First-principles data

## cubic cadmium selenide [F4̄3m, No. 216]
PW91 results
calculated smallest direct gap: 0.446 eV
lab value: band gap = 1.7 eV (sphalerite, 300 K, direct)

## trigonal ordered Ge₀.₂₅Si₀.₇₅C [P3m1, No. 156], on the lattice of SnSi3C4
GW (G₀W₀@PBE) results
calculated smallest direct gap: 4.058 eV

## rhombohedral yttrium orthoaluminate [R3̄c, No. 167]
HSEsol results
calculated smallest direct gap: 6.781 eV

## BiSbN₂F₂, 2D sheet
PBE+D3 results
calculated smallest direct gap: 1.973 eV

## monoclinic ordered Ge₀.₁₈₇₅Si₀.₈₁₂₅ [Cm, No. 8], +2% uniaxial strain along [100], other dimensions held
PBE0@PBE results
calculated smallest direct gap: 1.766 eV

## orthorhombic Ba₃B₂As₄ [P2₁2₁2₁, No. 19], +1% biaxial strain in the (010) plane
HSE06@PBE results
calculated smallest direct gap: 2.055 eV

## orthorhombic titanium orthosilicate [Cmmm, No. 65]
LDA (VWN) results
calculated smallest direct gap: 1.028 eV

## ScInSe₃, 2D sheet
DFT (r2SCAN) results
calculated smallest direct gap: 1.031 eV

## orthorhombic tantalum pentoxide [Pmm2, No. 25], +3.6% biaxial strain in the (001) plane
PBE0@PBE results
calculated smallest direct gap: 4.741 eV
lab value: unstrained Ta2O5 (Amm2): band gap = 4.0 eV (powder, diffuse reflectance)

## MgSnO2 [P4mm], at 2 GPa
PBE+D3(BJ) results
calculated smallest direct gap: 1.763 eV

## tetragonal CsNaPb₂Br₆ [P4/mmm, No. 123]
DFT-PBE results
calculated smallest direct gap: 1.514 eV

## rhombohedral SnSi₆Ge₇ [R3, No. 146], +1.6% biaxial strain in the (0001) plane, other dimensions held
PBE0@PBE results
calculated smallest direct gap: 2.184 eV

## ordered MoS₀.₅Se₁.₅, 2D sheet
DFT (r2SCAN) results
calculated smallest direct gap: 1.558 eV

## monoclinic InCu₇O₄ [C2/m, No. 12], +2.4% biaxial strain in the (001) plane
DFT-PBE results
calculated smallest direct gap: 0.690 eV

## cubic titanium dioxide [Fd3̄m, No. 227], +2.4% biaxial strain in the (001) plane
PBE0 results
calculated smallest direct gap: 5.585 eV
lab value: unstrained TiO2 (anatase, I41/amd): smallest direct gap = 3.5 eV

## rhombohedral sodium bismuth fluoride [R3̄m, No. 166]
rev-vdW-DF2 results
calculated smallest direct gap: 4.572 eV

## monoclinic Pb₇SSe₃Te₃ [Cm, No. 8], +1.5% shear strain between [100] and [010]
DFT (r2SCAN) results
remark: doubtful: the cells may differ in a second way, such as a distortion that only some of them made, so their differences needn't come from the stated change
calculated smallest direct gap: 0.875 eV

## Mg2HfZrO6 [Fm-3m]
LAK results
calculated smallest direct gap: 1.504 eV

## rhombohedral Mg₆ZnS₇ [R3̄m, No. 166]
DFT-PBE results
calculated smallest direct gap: 2.231 eV

## monoclinic ordered Si₀.₅Ge₀.₅ [Cm, No. 8]
HSE06@PBE results
calculated smallest direct gap: 1.389 eV

## monoclinic HfSSe [Cm, No. 8]
hybrid DFT (HSE06) results
calculated smallest direct gap: 1.598 eV

## InScO3 [P63/mmc], +1% biaxial strain in the (0001) plane, other dimensions held
DFT (r2SCAN) results
calculated smallest direct gap: 2.830 eV

## trigonal In₂SSe₂ [P3̄m1, No. 164], +2% biaxial strain in the (0001) plane
hybrid DFT (HSE06) results
calculated smallest direct gap: 1.200 eV

## monoclinic lanthanum tantalate [P2₁/c, No. 14]
DFT (r2SCAN) results
calculated smallest direct gap: 4.046 eV

## rhombohedral YAl₃O₆ [R3, No. 146], -3.6% uniaxial strain along [0001]
HSE06@PBE results
calculated smallest direct gap: 6.769 eV

## ordered Hf₀.₅Zr₀.₅S₂, 2D sheet, +1.2% uniaxial strain along a shortest lattice vector
DFT (LDA) results
calculated smallest direct gap: 1.131 eV

## monoclinic strontium zinc tungstate [P2₁/c, No. 14], +2% biaxial strain in the (001) plane
HSE06@PBE results
calculated smallest direct gap: 5.099 eV

## cubic CsO₄Cl, -0.5% uniaxial strain along [110]
DFT-PBE results
calculated smallest direct gap: 5.335 eV

## monoclinic PbSnO₂ [P2₁/m, No. 11]
rev-vdW-DF2 results
calculated smallest direct gap: 2.043 eV

## monoclinic Sn₂Ge₃SiN₈ [Cm, No. 8], -1.2% uniaxial strain along [001]
HSE06@PBE results
calculated smallest direct gap: 2.419 eV

## cubic BaTiO3 [Pm-3m], -2.4% biaxial strain in the (001) plane, other dimensions held
GW (G₀W₀@PBEsol) results
calculated smallest direct gap: 3.348 eV
lab value: unstrained BaTiO3 (Pm-3m): band gap = 3.41 eV (thermal gap from high-temperature equilibrium conductivity (above 600 C), conductivity minimum vs PO2)

## trigonal ordered Sn₀.₇₅Si₀.₂₅S₂ [P3̄m1, No. 164], on the lattice of Sn3SiSe8
PBE+D3(BJ) results
calculated smallest direct gap: 0.649 eV